First-principles data

## Y$_{3}$AgPd$_{2}$Si$_{2}$Ge (space group No. 38), +3% uniaxial strain along [100], other dimensions held
OFR2 results
density of states N(E) averaged over approximately E$_{F}$ ± 0.2 eV: 0.572 states/eV per atom

## B2 TiRu, -0.75% uniaxial strain along [111]
PBEsol results
density of states N(E) averaged over approximately E$_{F}$ ± 0.2 eV: 0.253 states/eV per atom
mean Fermi velocity ⟨v$_{F}$⟩: 7.366 10⁵ m/s
E$_{strain}$: 0.723 meV per atom
uniaxial tensile stress (negative in compression): -1.858 GPa

## URuGa (space group No. 189), +0.75% uniaxial strain along [0001]
r²SCAN results
density of states N(E) averaged over approximately E$_{F}$ ± 0.2 eV: 1.055 states/eV per atom
spin polarisation of the electronic states near the Fermi level: 31.84 %
maximum local spin moment: 1.978 μB

## MnGa$_{4}$ (space group No. 229), -1% biaxial strain in the (110) plane
HSE06 results
remark: not the ground state
density of states N(E) averaged over approximately E$_{F}$ ± 0.2 eV: 0.215 states/eV per atom
spin polarisation of the electronic states near the Fermi level: 66.64 %
maximum local spin moment: 1.538 μB
experimental value: unstrained MnGa4 (cubic PtHg4 type, Im-3m): ordered moment = 0.8 μB (for Mn, 1.5 K, neutron powder diffraction)

## Ti$_{2}$PtCuAl$_{2}$ (space group No. 187)
HSE06 results
density of states N(E) averaged over approximately E$_{F}$ ± 0.2 eV: 0.560 states/eV per atom

## MoTi2SSe5 (space group P3m1)
r²SCAN+rVV10 results
density of states N(E) averaged over approximately E$_{F}$ ± 0.2 eV: 0.285 states/eV per atom

## MnCo$_{2}$Al$_{3}$ (space group No. 123)
r²SCAN results
density of states N(E) averaged over approximately E$_{F}$ ± 0.2 eV: 0.351 states/eV per atom
spin polarisation of the electronic states near the Fermi level: -16.11 %
maximum local spin moment: 2.860 μB

## NpMn$_{2}$ (space group No. 227)
r²SCAN+SOC results
density of states N(E) averaged over approximately E$_{F}$ ± 0.2 eV: 1.131 states/eV per atom
maximum local spin moment: 1.838 μB
magnitude of the largest atomic orbital magnetic moment: 0.035 μB
experimental value: NpMn2 (Laves phase, Fd-3m): ordered moment = 0.3 μB (polycrystal, for Np, 5 K, approximate, in applied field, neutron diffraction)

## Pd$_{5}$Al (space group No. 123)
BEEF-vdW results
density of states N(E) averaged over approximately E$_{F}$ ± 0.2 eV: 1.144 states/eV per atom

## TaRu2RhAl2 (space group P4mm)
PBEsol results
density of states N(E) averaged over approximately E$_{F}$ ± 0.2 eV: 0.484 states/eV per atom

## ZrGe$_{2}$ (space group No. 180)
HSE06 results
density of states N(E) averaged over approximately E$_{F}$ ± 0.2 eV: 0.292 states/eV per atom

## La$_{3}$Ga$_{4}$Sn$_{2}$ (space group No. 12)
SCAN+rVV10 results
density of states N(E) averaged over approximately E$_{F}$ ± 0.2 eV: 0.339 states/eV per atom

## Ti$_{4}$Mg$_{3}$ (space group No. 139)
WC results
density of states N(E) averaged over approximately E$_{F}$ ± 0.2 eV: 0.601 states/eV per atom

## W$_{7}$Ni (space group No. 229)
TASK results
density of states N(E) averaged over approximately E$_{F}$ ± 0.2 eV: 0.543 states/eV per atom

## V$_{4}$Nb$_{4}$Mo (space group No. 139)
r²SCAN results
density of states N(E) averaged over approximately E$_{F}$ ± 0.2 eV: 1.374 states/eV per atom

## Ni$_{3}$Au$_{2}$Zn$_{3}$ (space group No. 115), +1.5% uniaxial strain along [001]
r²SCAN results
density of states N(E) averaged over approximately E$_{F}$ ± 0.2 eV: 0.393 states/eV per atom
E$_{strain}$: 0.934 meV per atom
uniaxial tensile stress (negative in compression): 1.508 GPa

## Ti2PtSe6 (space group C2/m), at 6 GPa
r²SCAN+D3(BJ) results
density of states N(E) averaged over approximately E$_{F}$ ± 0.2 eV: 0.135 states/eV per atom

## MgTiAg$_{4}$ (space group No. 65), +1.5% uniaxial strain along [100], other dimensions held
vdW-DF-cx results
density of states N(E) averaged over approximately E$_{F}$ ± 0.2 eV: 0.505 states/eV per atom

## SnCdTeSe (space group P4/mmm)
OFR2 results
density of states N(E) averaged over approximately E$_{F}$ ± 0.2 eV: 0.169 states/eV per atom
mean Fermi velocity ⟨v$_{F}$⟩: 7.622 10⁵ m/s

## GdTe$_{2}$ (space group No. 129), -1% uniaxial strain along [001]
mBEEF results
remark: doubtful
density of states N(E) averaged over approximately E$_{F}$ ± 0.2 eV: 0.195 states/eV per atom

## FePt$_{3}$ (space group No. 139), +0.75% biaxial strain in the (001) plane
HSE06 results
density of states N(E) averaged over approximately E$_{F}$ ± 0.2 eV: 0.569 states/eV per atom
spin polarisation of the electronic states near the Fermi level: -38.50 %
maximum local spin moment: 3.737 μB
experimental value: unstrained FePt3 (phase not stated): ordered moment = 3.3 μB (for Fe)

## Sr$_{2}$Ti$_{2}$Sb$_{2}$OF$_{2}$ (space group No. 139), -1% biaxial strain in the (001) plane
optB88-vdW results
density of states N(E) averaged over approximately E$_{F}$ ± 0.2 eV: 0.419 states/eV per atom
E$_{strain}$: 1.949 meV per atom
average in-plane stress (tensile positive): -1.596 GPa

## AgRu$_{7}$ (space group No. 225)
LDA results
remark: doubtful
density of states N(E) averaged over approximately E$_{F}$ ± 0.2 eV: 1.262 states/eV per atom

## CdZn$_{4}$Se$_{5}$ (space group No. 139), on the lattice of PbZn4Se5
HSE06 results
density of states N(E) averaged over approximately E$_{F}$ ± 0.2 eV: 0.185 states/eV per atom